Computed values

Compound  Symmetry  System  Functional  Remark  Result  experiment
compound AgPd (B₂) with palladium richness equal to 0  -  -  Ours   (PBE, five facets)  -  share of {100} facets 9.52 %; share of the leading facets 59.4 %; spread of the work function 58 meV; mean surface stress 0.252 N/m  -
ZnTe with Cu impurities at 10^16.7 cm⁻³, grown at 925 °C under conditions corresponding to 0.79 on a scale from anion-poor (0) to anion-rich (1)  -  -  HSE (33% exact exchange) with PBEsol spin-orbit shift  -  acceptor level 0.0978 eV  -
Ag₄BrCl₃  Pm3̄m  -  r²SCAN+rVV10  -  density 5.96 g/cm³; energy above competing phases 5 meV/atom; cohesive energy 2.87 eV/atom  -
ErScIr2  Fm-3m  -  DFT-r2SCAN  4f moments left out  magnetic moment 0.00 μB/atom  -
BOCl  Pca2₁  -  DFT-r2SCAN  -  electronic permittivity by r2SCAN 2.96  -
ThRu₂ intermetallic  Fd3̄m  -  DFT-r2SCAN  the magnetic order is undecided  largest atomic moment 0.26 μB; magnetisation 0.10 T; size of the spin polarisation at Fermi level 46 %; lead of parallel spins over the best other order 3 meV per magnetic atom  -
CaC2-type LuC₂  -  -  DFT-PBE  -  density 8.58 g/cm³; energy above competing phases 120 meV/atom; cohesive energy 6.78 eV/atom; states at Fermi level 0.24 per eV per atom  density = 8.73 g/cm³
CsCl-type CsF  Pm3̄m  -  DFT-r2SCAN  -  volume 24.0 Å³/atom  CsF (Fm-3m): volume = 27.11 Å³/atom (diffraction)
LaNiZn₄ intermetallic  P6̄m2  (112̄0) surface, spin polarisation off  DFT-r2SCAN  -  surface energy 1.17 J/m2  -
HfNbSe (hafnium niobium selenide)  P4/nmm  -  r²SCAN+rVV10  -  volume 20.0 Å³/atom  -
K₄SiO₄  C2/c  -  DFT-r2SCAN  -  formation energy -2.21 eV/atom  -
LiBe₄AlN₄ (lithium beryllium aluminum nitride)  P2₁/m  -  DFT-r2SCAN  -  density 2.93 g/cm³; cohesive energy 5.10 eV/atom  -
TaVO₅ (tantalum vanadium oxide)  P4/n  -  DFT-r2SCAN  -  density 5.70 g/cm³; energy above competing phases 26 meV/atom; cohesive energy 6.64 eV/atom  -
Heusler LiIrGa₂  -  (111) surface  DFT-PBE  -  surface energy 0.82 J/m2  -
CaPd3  P63/mmc  no spin  DFT-r2SCAN  -  density 8.65 g/cm³; cohesive energy 4.08 eV/atom; states at Fermi level 0.973 per eV per atom  -
Cs6LaSc(AsO4)4  Pm  -  NEVPT2  -  energy of Cr³⁺'s ⁴T2 band 1.43 eV; energy of Cr³⁺'s ⁴T1(F) band 2.30 eV  -